Computed values

Ba<sub>2</sub>ZnF<sub>6</sub> (barium zinc fluoride) (P-3m1, trigonal) | SevenNet-0 (machine-learned potential) | average volume per atom 15 A^3/atom
YHTeSe (Pm, monoclinic) | HSE06+D3 | average volume per atom 28 A^3/atom
Ta-Au-Ga compound Ta<sub>2</sub>AuGa (Cmm2, orthorhombic) | DFT (PBEsol) | average volume per atom 17 A^3/atom
Sc-Nb-Mn compound ScNb<sub>2</sub>Mn<sub>3</sub> (P4/mmm, tetragonal) | DFT (PBEsol) | average volume per atom 14 A^3/atom
SnGe<sub>5</sub> (tin germanide) (P3m1, trigonal), at a pressure of 6 GPa | DFT (PBEsol) | average volume per atom 23 A^3/atom
rock-salt ZrP | DFT (PBEsol) | average volume per atom 18 A^3/atom [lab value: volume 18.30 Å³/atom (diffraction)]
Sr<sub>2</sub>MgSe<sub>3</sub> (strontium magnesium selenide) (Immm, orthorhombic) | PET-MAD-S 1.6 (machine-learned potential) | average volume per atom 27 A^3/atom
Li-Ga compound Li<sub>3</sub>Ga (Fm-3m, cubic), at a pressure of 3 GPa | DFT-LDA | average volume per atom 13 A^3/atom
HfNiCuIn (F-43m), -1% biaxial strain in the (001) plane | HSE06 hybrid DFT | average volume per atom 16 A^3/atom
Heusler Ru<sub>2</sub>MnGa | SevenNet-l3i5 (machine-learned potential) (remark: not the ground state) | average volume per atom 14 A^3/atom
SrNiLiGa (R3m) | PET-OMat-S (machine-learned potential) | average volume per atom 21 A^3/atom
SrSnSe<sub>2</sub> (strontium tin selenide) (Cm, monoclinic) | DFT (PBEsol) | average volume per atom 28 A^3/atom
Cr-Pt compound Cr<sub>2</sub>Pt<sub>3</sub> (I4/mmm, tetragonal) | PET-OMat-S (machine-learned potential) | average volume per atom 14 A^3/atom
Pb<sub>2</sub>MgSnTe<sub>4</sub> (lead magnesium tin telluride) (R3m, rhombohedral) | DFT-LDA | average volume per atom 30 A^3/atom
Ta-Pd compound TaPd<sub>5</sub> (P2/m, monoclinic) | HSE06 hybrid DFT | average volume per atom 15 A^3/atom
CsNaPdH<sub>2</sub> (cesium sodium palladium hydride) (R3m, rhombohedral) | PET-OMat-S (machine-learned potential) | average volume per atom 27 A^3/atom
Ba<sub>2</sub>OS (R-3m, rhombohedral) | DFT (PBEsol) | average volume per atom 26 A^3/atom
PbSn5Se6 (C2/m) | MACE-MPA-0 (machine-learned potential) | average volume per atom 28 A^3/atom
Pt<sub>3</sub>TeS<sub>5</sub> (Cm, monoclinic) | r²SCAN+D3(BJ) | average volume per atom 20 A^3/atom
Mg-Y-Cu compound MgY<sub>2</sub>Cu (P4/mmm, tetragonal) | HSE06 hybrid DFT | average volume per atom 25 A^3/atom
NbMo5 (Cmmm) | r²SCAN+SOC | average volume per atom 16 A^3/atom
ordered Sn<sub>0.1</sub>Ge<sub>0.9</sub> (Cm, monoclinic) | r2SCAN meta-GGA | average volume per atom 24 A^3/atom
NbMo<sub>4</sub>Si (niobium molybdenum silicide) (Amm2, orthorhombic), uniaxially strained by -1% along [001] | r2SCAN meta-GGA | average volume per atom 15 A^3/atom
hexagonal-diamond Ge, uniaxially strained by -2% along [1-100] | r2SCAN meta-GGA | average volume per atom 23 A^3/atom [lab value: unstrained Ge (Fd-3m): volume 22.63 Å³/atom (diffraction)]
As<sub>4</sub>SeS<sub>3</sub>Br<sub>4</sub> (Cm, monoclinic) | r²SCAN+D3(BJ) | average volume per atom 26 A^3/atom
HfMoSn2S8 (C2/m), +0.75% biaxial strain in the (010) plane | DFT (PBEsol) | average volume per atom 23 A^3/atom
Ti3VCN (Imm2) | DFT (PBEsol) | average volume per atom 12 A^3/atom
anti-NiAs-type NbN | BEEF-vdW | average volume per atom 11 A^3/atom [lab value: volume 10.55 Å³/atom (diffraction)]
IrGe (P213) | HISS | average volume per atom 14 A^3/atom [lab value: IrGe (Pnma): volume 15.37 Å³/atom (diffraction)]
NaSrZnAs (sodium strontium zinc arsenide) (Imm2, orthorhombic) | r²SCANh+SOC | average volume per atom 25 A^3/atom
PbSnO<sub>3</sub> (lead tin oxide) (R-3, rhombohedral) | r²SCAN+rVV10 | average volume per atom 16 A^3/atom [lab value: PbSnO3 (Fd-3m): volume 15.39 Å³/atom (diffraction)]
YSc<sub>2</sub>InN<sub>4</sub> (yttrium scandium indium nitride) (Pmm2, orthorhombic) | optPBE-vdW | average volume per atom 13 A^3/atom